DFT results

Q: What does r²SCAN+rVV10 give for orthorhombic Mg$_{2}$CdTeSe$_{2}$ [Cmc2$_{1}$] (remark: without LO-TO splitting)?
A: The highest-frequency Γ mode without LO–TO splitting is 295 1/cm.

Q: What does r²SCAN+U give for orthorhombic FeOF [Pnma] (remark: without LO-TO splitting)?
A: The highest-frequency Γ mode without LO–TO splitting is 765 1/cm.

Task: estimate the DFT (r2SCAN) result for benitoite-type BaZrSi$_{3}$O$_{9}$ (remark: without LO-TO splitting).
Answer: highest-frequency Γ mode without LO–TO splitting 1120 1/cm

Task: estimate the r²SCAN+rVV10 result for 1T-ZrSe2 [P-3m1] (remark: without LO-TO splitting).
Answer: highest-frequency Γ mode without LO–TO splitting 251 1/cm

Q: What does r²SCAN+U give for SrLaCoO4 [Cmcm] (remark: without LO-TO splitting)?
A: The highest-frequency Γ mode without LO–TO splitting is 767 1/cm.

Q: What does r²SCAN+U give for orthorhombic KNiPO$_{4}$ [Pna2$_{1}$] (remark: without LO-TO splitting)?
A: The highest-frequency Γ mode without LO–TO splitting is 1135 1/cm.

Q: What does DFT (r2SCAN) give for monoclinic La$_{2}$YInO$_{6}$ [P2$_{1}$/c] (remark: without LO-TO splitting)?
A: The highest-frequency Γ mode without LO–TO splitting is 611 1/cm.

Task: estimate the DFT (r2SCAN) result for orthorhombic Na$_{2}$ZnSi$_{2}$O$_{6}$ [Fdd2] (remark: without LO-TO splitting).
Answer: highest-frequency Γ mode without LO–TO splitting 1076 1/cm

Q: What does r²SCAN+rVV10 give for orthorhombic BaGd$_{2}$S$_{4}$ [Pnma] (remark: without LO-TO splitting)?
A: The highest-frequency Γ mode without LO–TO splitting is 325 1/cm.

Q: What does r²SCAN+rVV10 give for C2H12F6N2O6P2U2 [P-1] (remark: without LO-TO splitting)?
A: The highest-frequency Γ mode without LO–TO splitting is 3406 1/cm.

Q: What does DFT (r2SCAN) give for double perovskite Ba$_{2}$CaTeO$_{6}$ (remark: without LO-TO splitting)?
A: The highest-frequency Γ mode without LO–TO splitting is 745 1/cm.
Experimentally, it has a highest zone-centre phonon of 748 cm⁻¹ (powder, Raman).

Task: estimate the r²SCAN+U result for monoclinic SrNi$_{2}$(PO$_{4}$)$_{2}$·2H$_{2}$O [C2/m] (remark: has imaginary modes; without LO-TO splitting).
Answer: highest-frequency Γ mode without LO–TO splitting 3704 1/cm

Q: What does DFT (r2SCAN) give for rhombohedral GaPO$_{4}$ [R$\bar{3}$] (remark: has imaginary modes; without LO-TO splitting)?
A: The highest-frequency Γ mode without LO–TO splitting is 1240 1/cm.

Q: What does DFT (r2SCAN) give for orthorhombic La$_{2}$BiCuS$_{5}$ [Pnma] (remark: without LO-TO splitting)?
A: The highest-frequency Γ mode without LO–TO splitting is 323 1/cm.

Q: What does DFT (r2SCAN) give for Cu2ZnGeTe2S2 [C2] (remark: without LO-TO splitting)?
A: The highest-frequency Γ mode without LO–TO splitting is 328 1/cm.

Q: What does DFT (r2SCAN) give for monoclinic PbZrO$_{3}$ [Cm] (remark: without LO-TO splitting)?
A: The highest-frequency Γ mode without LO–TO splitting is 758 1/cm.